First-principles data

* antiperovskite Fe3SnC (Pm-3m): DFT (r2SCAN) largest site-resolved magnetic moment 2.20 μB, magnetization 0.00 T, magnitude of the spin polarization at the Fermi level 0.0 %, energy advantage of parallel spin alignment over the best alternative arrangement -63 meV per magnetic atom
* Pb(AsF6)F3 (C2/c): optB86b-vdW crystal density 4.84 g/cc, energy relative to the most stable decomposition products 23 meV atom⁻¹
* calcium bismuth zirconium oxide (CaBi2ZrO6) (P2_1/c, #14): DFT (r2SCAN) crystal density 7.44 g/cc, energy relative to the most stable decomposition products 36 meV atom⁻¹, cohesive energy Ec 5.34 eV/atom
* lanthanum platinum boride (LaPt3B) (P4mm, #99), (111) slab: PET-MAD, on a structure that it relaxed and DFT didn't MLIP adsorption energy E_ads of C at the MLIP-relaxed geometry 1.86 eV, adsorption energy E_ads of CH3 (structure optimized and energy computed with a machine-learning interatomic potential) 0.24 eV, adsorption energy difference E_ads(C) − E_ads(CH3) from MLIP relaxations 1.61 eV
* potassium radium arsenide (KRaAs) (F-43m, #216), (111) slab: r2SCAN+rVV10 (remark: may be polar) surface formation energy 0.39 J m-2
* Hf2CoGa8 (P4/mmm): BEEF-vdW atomic volume 16.9 Å³ per atom
* Y3O4Br (Cmcm, #63): DD-r2SCANH with spin-orbit coupling calculated band gap Eg 7.02 eV
* barium aluminum hafnium oxide (Ba4Al2Hf2O11) (P6_3/mmc, #194): DFT (r2SCAN) atomic volume 14.5 Å³ per atom
* lanthanum nickel germanide (LaNiGe) (P4/nmm, #129): DFT (r2SCAN) E_form -0.71 eV/atom
* NbVO4F2 (P21): DFT (r2SCAN) crystal density 3.68 g/cc, energy relative to the most stable decomposition products 100 meV atom⁻¹, cohesive energy Ec 5.80 eV/atom
* Na-Sc-Pd compound NaScPd2 (Fm-3m, #225), (111) slab: DFT (PBE) E_vac − EF 2.89 eV
* (0001) Bi2ThO4S surface (R-3m, #166), against: water: r2SCAN+rVV10 ionization potential (same functional as the slab calculation) 6.67 eV, E_vac − E_CBM with the slab's XC functional 4.04 eV
* copper aluminum selenide (CuAl5Se8) (F-43m, #216): hybrid DFT (HSE06) calculated band gap Eg 1.67 eV
* (0001) AlGeSe surface (P-3m1, #164): band alignment in G0W0 (on r2SCAN's bands) quasiparticle ionisation energy (IE) from G_0W_0 5.20 eV, one-shot GW electron affinity at the most stable facet 3.37 eV
* Na2Yb3 (P-3m1), no spin: r2SCAN+rVV10 crystal density 5.26 g/cc, cohesive energy Ec 1.73 eV/atom, total DOS at the Fermi energy 0.806 per eV per atom
* Cs3IrF6 (P-1): DFT (r2SCAN) net magnetic moment μ 0.00 μB/atom
* HfZr2 (P6/mmm), (10-11) surface: DFT (r2SCAN) E_vac − EF 3.85 eV
* Ti5Ta2C2N6 (P1): a learned potential, which relaxed it where DFT didn't average atomic volume at the MLIP-relaxed geometry 10.28 Å³ per atom, formation energy after relaxation with a machine-learned potential only -1.370 eV/atom, MLIP E_hull (MLIP-relaxed structure) 95 meV atom⁻¹
* zirconium tin sulfide (ZrSnS4) (P-3m1, #164): hybrid DFT (HSE06) calculated direct gap Eg^dir 2.43 eV
* AuBO3 (C2/c, #15): hybrid DFT (HSE06) calculated band gap Eg 2.61 eV
* aluminum Σ5(210) tilt boundary with copper and sodium impurities: our DFT code (PBE) grain boundary energy (GBE) -0.053 J m-2, ideal work of separation 1.35 J m-2, solute segregation energy -0.651 eV per solute
* TiOF2 (C2): hybrid DFT (HSE06) calculated band gap Eg 4.24 eV; vs experimental value: TiOF2 (cubic, Pm-3m): band gap = 2.97 eV (powder, UV-Vis diffuse reflectance)
* potassium bismuth copper sulfide (KBi2CuS4) (R3m, #160): DFT (r2SCAN) E_form -0.61 eV/atom
* titanium niobium ruthenium germanide (TiNb2Ru5Ge2) (R-3m, #166): DFT (r2SCAN) largest site-resolved magnetic moment 0.29 μB, magnetization 0.06 T, magnitude of the spin polarization at the Fermi level 52 %, energy advantage of parallel spin alignment over the best alternative arrangement 4 meV per magnetic atom
* GdRhSi3 (I4mm): DFT (r2SCAN) net magnetic moment μ 0.00 μB/atom
* Ag on H on Si(110): our DFT code (r2SCAN) n-type barrier height φBn 0.282 eV
* InTiAsO6 (P312, #149), compare: mixture: LDA against the same mixture energy above the competing phase assemblage in the local-density approximation -8 meV atom⁻¹
* Si:Ga (N_Ga = 10^18.8 cm⁻³, T_growth = 950 °C): VASP (PBEsol with hybrid band edges) log10 hole carrier concentration (cm-3) 18.71, log10 of the number of compensating elementary charges per cm³ 12.44
* PON (P3_2, #145): DFT (r2SCAN) B0 88 GPa; vs experimental value: PON (alloy, I-42d): bulk modulus = 71 GPa (X-ray diffraction in a diamond anvil cell to 48 GPa)
* AlN/GaN heterostructure at +0% strain (HfN gate, 13 ML barrier, In in layer 4 of the channel): DFT (PBEsol) (remark: planes in order from the GaN) sheet concentration Ns 48.1 10¹²/cm², min. buckling of a nitride atomic layer 0.55 Å, depth of the two-dimensional electron gas 7.23 Å, subband energy separation 0.960 eV
* HgZr2AsTe2 (P-3m1, #164): DFT (r2SCAN) net magnetic moment μ 0.00 μB/atom
* Ga32In4N36 with the Mg–As pair defect: HSE06 multiphonon capture (equal parabolas, linear coupling) plus radiative capture base-10 logarithm of the hole capture coefficient -10.6 cm³/s